Computed values

With PET-OMat-S (machine-learned potential), we obtain for Au2GaSn2 [Cmc21] an average volume per atom of 24.9 Å³ per atom.

Calculations on PtAl2In2Ga [P-4m2] with HISS yield an average volume per atom of 20.2 Å³ per atom.

With r²SCAN, we obtain for MnFeNi2 [R3m] (remark: doubtful) an average volume per atom of 11.8 Å³ per atom.

With SOGGA11, we obtain for SrAu2AlSn [P4/nmm] an average volume per atom of 23.8 Å³ per atom.

Calculations on InMnF₃ [Ama2, No. 40] with PET-OMat-S (machine-learned potential) (remark: not the ground state) yield an average volume per atom of 21.0 Å³ per atom.

With SevenNet-l3i5 (machine-learned potential), we obtain for Mo₂C [Pbcn, No. 60] an average volume per atom of 12.6 Å³ per atom.

With PET-OMAD-S (machine-learned potential), we obtain for Cu₂CdGeS₃Se [Cm, No. 8] an average volume per atom of 20.1 Å³ per atom.

With r²SCAN, we obtain for tetragonal NaAlH₄ an average volume per atom of 11.3 Å³ per atom. Measurements on it find a volume of 11.92 Å³/atom (diffraction).

With r²SCAN, we obtain for Zr₂TaMoC₄ [R3m, No. 160] an average volume per atom of 11.8 Å³ per atom.

With HSE06, we obtain for TiRh₂Ge [I4/mmm, No. 139] an average volume per atom of 13.9 Å³ per atom.

Calculations on CaLa2Zn [P4mm] with r²SCAN yield an average volume per atom of 32.1 Å³ per atom.

With MACE-MPA-0 (machine-learned potential), we obtain for spinel CdAl₂O₄ an average volume per atom of 10.8 Å³ per atom.

Calculations on AuAsO₄ [I-4, No. 82] with MACE-MPA-0 (machine-learned potential) yield an average volume per atom of 14.7 Å³ per atom.

Calculations on Mg₃SnSTeSe₂ [Cm, No. 8] with GGA-PBEsol yield an average volume per atom of 22.5 Å³ per atom.

Calculations on CuAuIn [Imma, No. 74] with GGA-PBEsol yield an average volume per atom of 18.7 Å³ per atom.

Calculations on LiAgHgBr₄ [I-4, No. 82] with PET-OMat-S (machine-learned potential) yield an average volume per atom of 32.6 Å³ per atom.

Calculations on TaCoP [Pnma] with SevenNet-l3i5 (machine-learned potential) yield an average volume per atom of 12.8 Å³ per atom.

With PET-MAD-S 1.6 (machine-learned potential), we obtain for W₂BC₂ [Imm2, No. 44] an average volume per atom of 9.3 Å³ per atom.

With GGA-PBEsol, we obtain for NaTbSe₂ [R-3m, No. 166] an average volume per atom of 25.1 Å³ per atom.

With r2SCAN+rVV10, we obtain for Sn₄Ge₄SeS₇ [P1, No. 1] an average volume per atom of 23.2 Å³ per atom.

With PET-OMat-S (machine-learned potential), we obtain for LaAl2Ge2 [P-3m1] an average volume per atom of 22.8 Å³ per atom. Experiment gives it a volume of 22.43 Å³/atom (diffraction).

With PET-MAD-S 1.6 (machine-learned potential), we obtain for KSn₂Se₄ [Cm, No. 8] an average volume per atom of 33.4 Å³ per atom.

With rVV10, we obtain for Hf₂NbTe₆ [C2/m, No. 12] an average volume per atom of 30.7 Å³ per atom.

With PET-OMat-S (machine-learned potential), we obtain for Ir3Rh3Co10 [C2] an average volume per atom of 12.1 Å³ per atom.

With r²SCAN, we obtain for Sr₂PtCd₃Al₄ [P-4m2, No. 115] an average volume per atom of 22.9 Å³ per atom.

With GGA-PBEsol, we obtain for Co₂Pd₃Ni₂ [R3m, No. 160] an average volume per atom of 12.4 Å³ per atom.

With rVV10, we obtain for BiSb₃Se₄Cl₄ [Cm, No. 8] an average volume per atom of 29.4 Å³ per atom.

With MACE-MPA-0 (machine-learned potential), we obtain for TaV₂Ge₆ [C222, No. 21] an average volume per atom of 15.3 Å³ per atom.

With GGA-PBEsol, we obtain for Cr4Ru8BeSn3 [Pm-3m] (remark: not the ground state) an average volume per atom of 13.8 Å³ per atom.

Calculations on CuAg₂AsS₄ [C2, No. 5] with GGA-PBEsol yield an average volume per atom of 20.3 Å³ per atom.

Calculations on Mn₂Fe₄MgZnN₂ [I4/mmm, No. 139] with PET-OMat-S (machine-learned potential) yield an average volume per atom of 11.1 Å³ per atom.

With GGA-PBEsol, we obtain for KTlAu2I4 [I222] an average volume per atom of 36.5 Å³ per atom.